Formula	Symmetry	Case	Functional	Remark	Result	observed
Pb4Cd2Se5Te	P-3m1, #164	(10-10) surface plane, 11.0 Å thin film	optB88-vdW	-	electron affinity (EA) 4.54 eV	-
Zr4CoAg	P4/mcc, #124	hafnium atom occupying a zirconium lattice site, 1-in-16 replacement	DFT-HSE06	-	substitutional energy 0.01 eV	-
2H-NbS2	-	iridium atom occupying a niobium lattice site, 1-in-8 replacement	GFN1-xTB (tight binding)	doubtful: it relaxed to a cell whose proportions differ from the given one's by over 8%	electronic density of states near the Fermi level (within about 0.4 eV) 0.704 states/eV per atom	-
MnFe2CoNi2	P4mm, #99	-	DFT-HSE06	-	theoretical VBM–CBM gap 0.00 eV	-
In4Al3As6Sb	Cm, #8	tin atom occupying an indium lattice site (site 1 of 4), 1-in-12 replacement	r2SCAN+rVV10	doubtful: it includes the strain energy of another functional's geometry	substitutional energy 1.37 eV	-
vacancy-ordered double perovskite Cs2TeCl6	Fm-3m, #225	-	DFT-HSE06	-	theoretical VBM–CBM gap 3.55 eV	optical gap 2.51 eV (powder, optical absorption edge)
VNi	P4/nmm	(110) surface, 10.4 Å film	r2SCAN+rVV10	-	electronic density of states near the Fermi level (within about 0.2 eV) 0.954 states/eV per atom	-
Ba2SnGe	Amm2	(010) surface, 10.3 Å film	DFT-PBEsol	-	theoretical VBM–CBM gap 0.00 eV	-